Simulation summary

GeSiW in Cmmm, (010) facet, slab thickness = 4.0 Å; LDA; mean nearest-neighbour distance: 2.532 Å; film thickness t from the outermost nuclear positions: 2.673 Å; shortest interatomic distance: 2.370 Å
Ti2SiGe3 in P2/c, (001) surface, 4.3 Å film; PBEsol; N(E) within ~0.2 eV of E_F: 0.728 states/eV per atom
aluminum tantalate in C2/m, (001) facet, slab thickness = 6.2 Å; PBE; surface energy σ: 0.70 J/m²
AsGaInSb in R3m, (11-20) facet, slab thickness = 6.5 Å; PBE; IP: 4.64 eV
BaO6RuSnSr in I-4; LDA; theoretical bandgap: 0.00 eV
zinc-blende gallium nitride, point defect Si_Ga, 1 of 16 replaced; PBE+D3(BJ) (remark: doubtful: it includes the strain energy of another functional's geometry); substitution energy: -0.35 eV
In3Sr in P6_3/mmc; PBE+D3(BJ) (remark: doubtful: it includes the strain energy of another functional's geometry); E_form: -0.36 eV atom⁻¹
stishovite (SiO2) in P42/mnm, (001) surface, 5.4 Å film; HSE06@PBE; theoretical bandgap: 6.03 eV [experiment: bulk SiO2 (P42/mnm): optical gap = 8.75 eV (single crystal, 290 K, optical absorption threshold)]
titanium monosilicide in Cmmm; PBE; E_form: -0.53 eV atom⁻¹ [experiment: TiSi (Pnma): formation enthalpy = -145 kJ/mol, or -0.752 eV/atom (direct reaction calorimetry)]
sodium chloride; PBEsol; lattice constant a: 5.594 Å; density ρ: 2.217 g cm⁻³; mean nearest-neighbour distance: 2.797 Å; average nearest-neighbor distance around Cl (CN = 6): 2.797 Å [experiment: a = 5.638 Å (rock salt), density = 2.16 g/cm³ (face-centred cubic)]
In2SeS in R3m; BLYP+D3; frequency of the lowest Γ-point optical mode (negative values denote imaginary frequencies): 46.75 1/cm
FeMn, (101) slab, film thickness ~8 Å, {111}-oriented with respect to the parent cubic axes, Pd in place of the outermost Mn; PBEsol (remark: doubtful: the cells may be in different spin or electronic states, so their differences needn't come from the stated change); work function: 5.25 eV
ordered Ge1.5Si1.5C in P3m1, neutral point defect Si_Ge (next to 1 Ge and 3 Si), 32-atom supercell; PBE; N(E) within ~0.4 eV of E_F: 0.141 states/eV per atom
Ir, (001) film, about 10 Å thick; vdW-DF; N(E) within ~0.2 eV of E_F: 1.031 states/eV per atom
IrPtSi2 in Pmn2_1, (100) facet, slab thickness = 3.5 Å; PBE; work function: 4.63 eV
Ta2C in Fd-3m, (001) surface, 8.8 Å film; r2SCAN; work function: 4.05 eV
AlAsGaIn2P3 in Amm2; PBEsol; atomic volume: 23.3 Å^3/atom
LiSbTe2 in P-3m1, (10-10) surface, 11.1 Å film; HSE06; electron affinity: 4.04 eV
TiSSe in R3m, sheet, 2 layers; r2SCAN (remark: doubtful: the smearing may have much effect on the result); electron affinity: 5.91 eV
Ni2Ta in I4/mmm, point defect Ti_Ta, dopant: Ti, 20%; PBEsol; N(E) within ~0.4 eV of E_F: 0.485 states/eV per atom
Al2InSb3 in Imm2, (010) facet, slab thickness = 13.5 Å; r2SCAN; IP: 4.95 eV
AgAl in P-6m2, (11-20) facet, slab thickness = 10.2 Å; WC; work function: 4.10 eV
AlB2GaN4 in P3m1, point defect Cd_Ga, 1 of 4 replaced; PBE (remark: doubtful); net spin magnetization integrated over the cell: 0.003 Bohr magnetons; largest local spin magnetic moment μ_spin: 0.000 Bohr magnetons
Co2S4Zn in I4_1/amd; PBEsol; lattice constant a: 6.709 Å; unit-cell edge length c: 9.483 Å